DFT results

WC gives orthorhombic Zn2SeTe in Pmmn, #59 a D(E) averaged from about 0.2 eV below to about 0.2 eV above E_F of 0.343 states/eV per atom.
DFT (PBEsol) predicts that cubic Mn4CoNi7Al4 in P-43m, #215 has a V/N of 11.6 Å^3/atom.
DD-RSH-CAM predicts that rhombohedral CIN in R3m, #160 (under an applied pressure of 4 GPa) has a computed E_g^dir of 6.470 eV.
r2SCAN meta-GGA gives hexagonal La2AsTe in P63/mmc, #194 a D(E) averaged from about 0.2 eV below to about 0.2 eV above E_F of 0.522 states/eV per atom, a G_H of 34.57 GPa, a VRH Young's modulus of 87.60 GPa, a C11 of 96.62 GPa, a C12 of 39.61 GPa and a C13 of 46.70 GPa.
r2SCAN meta-GGA gives rhombohedral CdGeCl6 in R-3, #148 (in the unit cell of CdSnCl6) a bulk modulus of 18 GPa.
r2SCAN+rVV10 gives rhombohedral TaVCo3Cu in R3m, #160 (remark: doubtful: the cells may be in different spin or electronic states, so their differences needn't come from the stated change) a D(E) averaged from about 0.2 eV below to about 0.2 eV above E_F of 1.111 states/eV per atom.
r2SCAN50 gives rhombohedral InGa6P4As3 in R3m, #160 a computed energy band gap of 3.97 eV.
DFT (PBEsol) gives orthorhombic TiAlO3 in Pnma, #62 (+3% (001) biaxial strain) a D(E) averaged from about 0.4 eV below to about 0.4 eV above E_F of 0.432 states/eV per atom, a spin polarisation of the electronic states near the Fermi level of 97.53 %, a largest local spin magnetic moment μ_spin of 0.906 Bohr magnetons, an E_strained − E_unstrained of 20.27 meV atom⁻¹ and a mean in-plane stress σ_∥ (positive = tensile) of 11.82 GPa.
PBEsol+SOC gives FePdS2 in P-6m2 (on the lattice of VPdS2) a D(E) averaged from about 0.2 eV below to about 0.2 eV above E_F of 0.708 states/eV per atom, a largest local spin magnetic moment μ_spin of 1.999 Bohr magnetons and a magnitude of the largest atomic orbital magnetic moment of 0.041 Bohr magnetons.
DFT (PBEsol) gives Pd6NiBi in P4/mmm a magnetization M of 0.15 Bohr magnetons per atom.
HSE06 hybrid DFT gives rhombohedral Al2Ga2BP5 in R3m, #160 (R3m site ordering, fraction of unlike pairs = 29%) a density of 3.204 g/cm^3, a nearest-neighbor distance averaged over all atoms of 2.240 Å, a cell parameter a of 3.736 Å and a cell length c of 92.39 Å.
r2SCAN meta-GGA gives rhombohedral Ti3VC3N in R3m, #160 a cell parameter a of 3.013 Å, a cell length c of 29.43 Å, a density of 5.267 g/cm^3 and a nearest-neighbor distance averaged over all atoms of 2.114 Å.
DFT (PBEsol) gives rhombohedral Sr3Cr2N8 in R-3m, #166 a D(E) averaged from about 0.4 eV below to about 0.4 eV above E_F of 0.437 states/eV per atom, a spin polarisation of the electronic states near the Fermi level of 1.83 % and a largest local spin magnetic moment μ_spin of 0.694 Bohr magnetons.
r2SCAN meta-GGA gives tetragonal Pd5ZnBi in P4/mmm, #123 (+3% biaxial strain in (001), no Poisson relaxation) (remark: doubtful) a D(E) averaged from about 0.2 eV below to about 0.2 eV above E_F of 0.610 states/eV per atom.
OFR2 predicts that triclinic Ca2VCrF10 in P-1, #2 (under an applied pressure of 6 GPa) has a largest local spin magnetic moment μ_spin of 2.818 Bohr magnetons.
DFT (PBEsol) predicts that tetragonal Cr3FeS4 in I-42m, #121 (remark: doubtful) has a density of 3.959 g/cm^3, a nearest-neighbor distance averaged over all atoms of 2.223 Å, a cell parameter a of 5.229 Å, a cell length c of 10.44 Å and an average distance from the Cr site to its 4 nearest neighbors of 2.291 Å.
optB88-vdW gives orthorhombic C5BCl2MnO5 in Fdd2, #43 (under an applied pressure of 2 GPa) a V/N of 14.2 Å^3/atom. As measured, C5BCl2MnO5 (Fdd2) at ambient pressure has a volume of 17.30 Å³/atom (173 K, diffraction).
DFT (PBEsol) predicts that cubic HfRuRhIn in P-43m, #215 (+3% (111) biaxial strain) has a computed energy band gap of 0.00 eV.
DD-r2SCANH gives tetragonal Li2TlNbO4 in I-42m, #121 a computed energy band gap of 5.21 eV.
LDA (VWN) predicts that TiCo in Pm-3m has a D(E) averaged from about 0.2 eV below to about 0.2 eV above E_F of 1.350 states/eV per atom, an average v_F of 3.284 10⁵ m/s and a largest local spin magnetic moment μ_spin of 0.000 Bohr magnetons.
MACE-MPA-0 (machine-learned potential) gives NaBaHfNbO6 in F-43m a ΔH_f of -3.04 eV/atom.
r2SCAN+D3(BJ) predicts that monoclinic W2TiS5Te in Cm, #8 (+0.5% (001) biaxial strain) has a computed energy band gap of 0.27 eV.
DFT (PBEsol) gives monoclinic Na3Mn2AsO6 in C2/m, #12 a ΔH_f of -1.54 eV/atom.
rev-vdW-DF2 predicts that trigonal SnZnSSe in P3m1, #156 (+2% (0001) biaxial strain) has an electron band mass of 0.13 m0.
DFT (PBEsol) gives monoclinic RaN2 in C2/c, #15 a V/N of 19.4 Å^3/atom.
SevenNet-0+D3(BJ) (machine-learned potential) predicts that trigonal MgHg4S5 in P3m1, #156 (P3m1 site ordering, fraction of unlike pairs = 20%) has a bulk modulus of 54 GPa.
r2SCAN meta-GGA predicts that tetragonal ScTiPd6 in P4/mmm, #123 (+2% (001) biaxial strain) has a (001) out-of-plane strain of -2.423 %.
PET-OMat-S (machine-learned potential) gives Ta2SnSe4 in Imm2 a ΔH_f of -0.68 eV/atom.
r2SCAN+D3(BJ)-ATM gives hexagonal Ti3Al in P63/mmc, #194 (-0.5% (11-20) biaxial strain) an E_strained − E_unstrained of 0.533 meV atom⁻¹ and a mean in-plane stress σ_∥ (positive = tensile) of -1.116 GPa.
r2SCAN meta-GGA gives tetragonal CuAlSnSe4 in I-4, #82 a strong-absorption onset (α = 10 μm⁻¹) of 1.651 eV, a reflectance at 589 nm of 23.75 %, a refractive index at 589 nm of 2.663, a k at 589 nm of 0.743, a refractive index at 193 nm of 2.250 and a k at 193 nm of 1.991.
revTPSS predicts that Cu4AlGaO7 in P63/mmc has a magnetization M of 0.27 Bohr magnetons per atom.
PET-OMAD-S (machine-learned potential) gives trigonal InSiO3 in P-31m, #162 (-3% strain along [1-100], no Poisson relaxation) an E_strained − E_unstrained of 8.810 meV atom⁻¹ and an axial stress under uniaxial loading (tensile positive) of -7.095 GPa.